First-principles data

According to WC, LiBSe2 in I-42d, No. 122 (external pressure of 1.5 GPa) has a calculated band gap of 1.84 eV. At the hybrid DFT (HSE06) level, BaAs2B2O7 in R32 (on the lattice of BaSb2B2O7) shows a calculated band gap of 5.33 eV. According to rVV10, SnMoS3Te in P3m1, No. 156 has a calculated band gap of 0.00 eV. According to hybrid DFT (HSE06), ordered Sn0.5Ge0.5S2 in Pc, No. 7 has a calculated band gap of 3.13 eV. At the B3LYP level, stannite Cu2ZnSiTe4 (uniaxial [110] strain of +1.5%, laterally clamped) shows a calculated band gap of 1.17 eV. As measured, unstrained Cu2ZnSiTe4 (stannite, I-42m) has a band gap of 1.47 eV (300 K, direct). At the HSE06+D3(BJ) level, SbAs3O4F4 in P1, No. 1 shows a calculated band gap of 5.12 eV. At the rev-vdW-DF2 level, tetradymite Bi2Te2S shows a calculated band gap of 0.26 eV. In experiments on Bi2Te2S (R-3m), the band gap is 0.22 eV (polycrystal, from the Seebeck coefficient against temperature). At the hybrid DFT (HSE06) level, Ba4ZnIn in P4/mmm, No. 123 (lattice fixed to that of Sr4ZnIn) shows a calculated band gap of 0.00 eV.